| crystal | space group | system | method | remark | result | experimental value |
|---|---|---|---|---|---|---|
| zinc-blende InP | F-43m | +1.8% shear strain between [001] and [110] | vdW-DF-cx | - | E_strained − E_unstrained 1.056 meV per atom; σ_shear 0.724 GPa | - |
| Ga2N | P63mc | - | PBEsol | - | theoretical band gap 0.0 eV | - |
| Na₃Ta₂NbO₉ | No. 65 | - | PBEsol | - | ΔEf -2.6 eV per atom | - |
| Ra4TeSeF4 | Cmmm | - | HSE06 | - | mean bond length at the Se site for 20-fold coordination 4.053 angstrom | - |
| Ba₂NiPt₂ | No. 164 | - | HSE06 | - | C33 28.68 GPa; C44 1.96 GPa; highest Γ-point phonon frequency of the simulation cell 213.4 cm-1; E_mix (ref. Ba₂Ni₃ and Ba₂Pt₃, both P-3m1) -42.37 meV per atom; Poisson's ratio (Voigt–Reuss–Hill average) 0.300 | - |
| TaGe2 | P6222 | at 15 GPa | r2SCAN | - | lowest optical phonon frequency at Γ (imaginary shown as negative) 80.00 cm-1 | - |
| AuHg₂GaTe₄ | No. 121 | - | HSE06 | - | ΔEf -0.3 eV per atom | - |
| In₃AsS₂Se₄ | No. 8 | - | BEEF-vdW | - | harmonic mean of the directional hole effective masses 0.660 m₀ | - |
| TiSnS2Te2 | C2 | - | PBEsol | - | lowest optical phonon frequency at Γ (imaginary shown as negative) 20.10 cm-1 | - |
| Fe₃Ge | No. 221 | - | PBEsol | without LO-TO splitting | highest Γ-point phonon frequency 287 cm-1 | - |
| Rb2Li2SeTe | P4mm | - | PET-MAD-S 1.6 (machine-learned potential) | - | C44 10.45 GPa; Poisson's ratio (Voigt–Reuss–Hill average) 0.250; longitudinal sound velocity vl (polycrystalline) 3.264 km s⁻¹; aggregate shear-wave velocity VS 1.885 km s⁻¹; Debye temperature ΘD from the average sound velocity 202.1 K | - |
| SrMgS₂O₈ | No. 148 | +3% biaxial strain in the (0001) plane, other dimensions held | PBEsol | without LO-TO splitting | highest Γ-point phonon frequency 1139 cm-1 | - |
| CdInPSe | No. 160 | -1.5% uniaxial strain along [0001] | HSE06 | - | theoretical band gap 1.3 eV | - |
| cubic double perovskite strontium aluminum niobate | - | - | r²SCAN+D3(BJ)-ATM | without LO-TO splitting | highest Γ-point phonon frequency 856 cm-1 | - |
| GaAsO₄ (gallium arsenate) | No. 82 | - | PET-OMAD-S (machine-learned potential) | - | C44 22.80 GPa; Poisson's ratio (Voigt–Reuss–Hill average) 0.216; longitudinal sound velocity vl (polycrystalline) 3.625 km s⁻¹; aggregate shear-wave velocity VS 2.181 km s⁻¹; Debye temperature ΘD from the average sound velocity 282.8 K | - |
| Sr₂AuBiO₆ | No. 12 | +1.6% biaxial strain in the (010) plane, other dimensions held | r²SCAN+D3(BJ)-ATM | - | theoretical minimum vertical band gap 1.840 eV | - |
| Na₂MoOF₅ | No. 107 | - | PBEsol | - | maximum spin magnetic moment on a single atom 0.506 μB | - |
| Li₃VO₄ (lithium orthovanadate) | No. 12 | - | r2SCAN | - | mean atomic volume 8 Å^3/atom | Li3VO4 (Pmn21): volume 10.65 Å³/atom (diffraction) |
| V₄PdPt | No. 10 | - | vdW-DF2 | - | mean atomic volume 15 Å^3/atom | - |
| BaC₂ (barium carbide) | No. 12 | - | r2SCAN | - | theoretical minimum vertical band gap 2.543 eV | - |
| In₂AlN₂As | No. 156 | on the lattice of In2AlN2P | r2SCAN | - | lowest optical phonon frequency at Γ (imaginary shown as negative) 16.41 cm-1 | - |
| ordered HgSe₀.₂₅Te₀.₇₅ | No. 25 | - | r2SCAN | - | lowest optical phonon frequency at Γ (imaginary shown as negative) 13.41 cm-1 | - |
| YHfPt₄Zn₂ | No. 187 | - | LDA | - | electronic density of states near the Fermi level (within about 0.2 eV) 0.383 states/eV per atom | - |
| L10 AuCu | - | -2.4% uniaxial strain along [001] | HSE12 | - | lowest optical phonon frequency at Γ (imaginary shown as negative) 138.0 cm-1 | - |
| Hf4AsGaN2 | P-6m2 | - | r²SCAN+SOC | - | mean atomic volume 15 Å^3/atom | - |
| NaHI₂ | No. 140 | - | PBEsol | without LO-TO splitting | highest Γ-point phonon frequency 896 cm-1 | - |
| Fe₂GeS₄ (iron germanium sulfide) | No. 121 | - | PBEsol | - | ΔEf -0.3 eV per atom | - |
| ordered Ga₀.₄Al₀.₆P₀.₄Sb₀.₆ | No. 160 | - | PBEsol | - | lowest optical phonon frequency at Γ (imaginary shown as negative) 34.98 cm-1; average κL at room temperature 18.89 W/mK; κL perpendicular to c at room temperature 21.77 W/mK; average κL at room temperature (isotopically pure) 19.18 W/mK | - |
| W2Ti2S7Se | P3m1 | - | r²SCAN+D3(BJ) | - | mean atomic volume 19 Å^3/atom | - |
| ordered Hg₀.₅Zn₀.₅Se₀.₇₅Te₀.₂₅ | No. 5 | - | HSE06 | - | CBM effective mass 0.07 m₀ | - |
| HfW₂Si₆ | No. 21 | - | r2SCAN | - | density ρ 9.330 g/cm3; mean nearest-neighbour distance 2.549 angstrom; unit-cell edge length a 4.797 angstrom; b lattice parameter 8.141 angstrom; unit-cell edge length c 6.514 angstrom; average distance from the W site to its 10 nearest neighbors 2.673 angstrom | - |
| TaB₂ (tantalum diboride) | No. 59 | on the lattice of WB2 | r2SCAN | - | mean nearest-neighbour distance 1.939 angstrom; average distance from the Ta site to its 8 nearest neighbors 2.320 angstrom | - |